Calculated properties

[r2SCAN] In₃Al₄AsSb₆ (Cm), Sn incorporated on the Al sublattice (site 3 of 4), on 1 of 12 sublattice sites: cell length a = 7.736 Å, b = 4.467 Å, lattice parameter c = 25.53 Å, ⟨d_NN⟩ (dopant site, 4-fold coordination) = 2.875 Å, relative change in volume per atom = 1.494 %
[PBEsol] Mg₆AuZn (I4/mmm): V/N = 19.8 A^3/atom
[HSE06+D3(BJ)] Ta₂ReS₅Se (Cm), neutral vacant Ta site, supercell size: 36 atoms, reference: pure elements (remark: doubtful: it includes the strain energy of another functional's geometry): defect formation enthalpy ΔH_f = 8.00 eV
[PBEsol] La₆Sn₂NO (Fm3̄m), C incorporated on the N sublattice, on 1 of 4 sublattice sites: energy of substitution = 2.74 eV
[r2SCAN] (112̄0) V₃PO₇ surface (R3m), d_slab = 4.0 Å: computed electronic band gap = 0.60 eV
[PBEsol] Au₃Ag₅ (I4̄m2): D(E) averaged from about 0.2 eV below to about 0.2 eV above E_F = 0.236 states/eV per atom, VRH shear modulus G = 35.71 GPa, Young's modulus E in the Hill approximation = 98.67 GPa, elastic stiffness constant C11 = 164.6 GPa, elastic stiffness constant C12 = 126.7 GPa, elastic stiffness constant C13 = 125.4 GPa
[r2SCAN] (100) VHfTaC₃ surface (I4mm), d_slab = 4.7 Å: vacuum work function = 3.97 eV
[HSE06] cubic BaSnO3 (Pm-3m) (remark: doubtful: two programs disagree under PBEsol): VRH shear modulus G = 102.1 GPa, Young's modulus E in the Hill approximation = 251.6 GPa, Poisson's ratio (Hill) = 0.232, aggregate compressional wave velocity V_P = 6.377 km s⁻¹, aggregate shear-wave velocity V_S = 3.766 km s⁻¹, Θ_D (elastic) = 515.1 K [experiment: shear modulus = 99.9 GPa (ceramic, 298 K, 95% dense), Young's modulus = 244 GPa (cubic, ceramic, 298 K, about 95% dense), Poisson's ratio = 0.22 (ceramic, 298 K, 95% dense, derived from measured E and G), longitudinal speed of sound = 6.373 km/s (cubic, ceramic, about 95% dense, ultrasonic pulse-echo), transverse speed of sound = 3333 m/s (cubic, single crystal, 298 K, flux-grown), Debye temperature = 522 K (polycrystal, 95% dense, from elastic constants, ultrasonic pulse-echo sound speeds)]
[PBEsol] Cd₅HgS₄Se₂ (P3m1), neutral vacant Cd site (site 4 of 5), supercell size: 36 atoms (remark: doubtful: the moment doesn't fit the electron count, so bands are partly filled on this k-mesh): total spin moment per cell = 1.262 Bohr magnetons, maximum local spin moment = 0.159 Bohr magnetons
[PET-OMat-S (machine-learned potential)] CrIr3 (Pmmn): incompressibility = 309 GPa
[r2SCAN] Co₄Cu (I4/m): cell length a = 5.534 Å, lattice parameter c = 3.563 Å, ρ = 9.108 g cm⁻³, ⟨d_NN⟩ = 2.455 Å, shortest interatomic distance = 2.446 Å
[optB86b-vdW] (100) Ti₂NbAl₃ surface (Cmmm), d_slab = 9.9 Å (remark: doubtful: it includes the strain energy of another functional's geometry): surface energy σ = 1.95 J m⁻²
[r2SCAN] Ti₂Se₃ (P3̄1c), neutral vacant Ti site (site 1 of 3), supercell size: 40 atoms: average displacement of first-nearest-neighbor atoms away from the defect site = 0.006 Å, largest atomic shift in the host crystal = 0.119 Å
[r2SCAN+D4] SeS (P2₁2₁2₁), Sb incorporated on the Se sublattice (site 2 of 2), on 1 of 16 sublattice sites: total spin moment per cell = 1 Bohr magnetons, maximum local spin moment = 0.272 Bohr magnetons
[PBEsol] (010) Mg₆InBi₅ surface (P1̄), d_slab = 6.5 Å: D(E) averaged from about 0.2 eV below to about 0.2 eV above E_F = 0.347 states/eV per atom
[HSE12s] (110) Mg₃La₄Ge surface (P4/mmm), d_slab = 8.3 Å: vacuum work function = 3.24 eV
[PBEsol] Ta₄GaTe₂Se₂S₄ (Imm2): computed electronic band gap = 0.00 eV
[GAM] (110) BaGeAs₂ surface (I4̄2d), d_slab = 15.8 Å (remark: doubtful: it includes the strain energy of another functional's geometry): surface energy σ = 0.25 J m⁻²
[HSE06] Sr₄ZnIn (P4/mmm): D(E) averaged from about 0.2 eV below to about 0.2 eV above E_F = 0.715 states/eV per atom
[LDA] (010) Ti₂NiAs surface (P2₁/m), d_slab = 5.4 Å: vacuum work function = 3.76 eV
[HSE12s] (100) MnNiCu₂ surface (I4/mmm), d_slab = 5.3 Å: D(E) averaged from about 0.2 eV below to about 0.2 eV above E_F = 0.294 states/eV per atom, DOS spin polarization near E_F = -12.52 %, maximum local spin moment = 4.454 Bohr magnetons
[r2SCAN] (110) SrCaPdGa surface (Amm2), d_slab = 10.7 Å: D(E) averaged from about 0.2 eV below to about 0.2 eV above E_F = 0.643 states/eV per atom
[HSEsol] (110) TiNb₄Mo₅ surface (P4/mmm), d_slab = 6.8 Å (remark: doubtful): D(E) averaged from about 0.2 eV below to about 0.2 eV above E_F = 0.755 states/eV per atom
[AM05] In₈P₇Sb (R3m), neutral vacant In site (site 1 of 8), supercell size: 48 atoms (remark: doubtful: the moment doesn't fit the electron count, so bands are partly filled on this k-mesh): total spin moment per cell = 2.068 Bohr magnetons, maximum local spin moment = 0.247 Bohr magnetons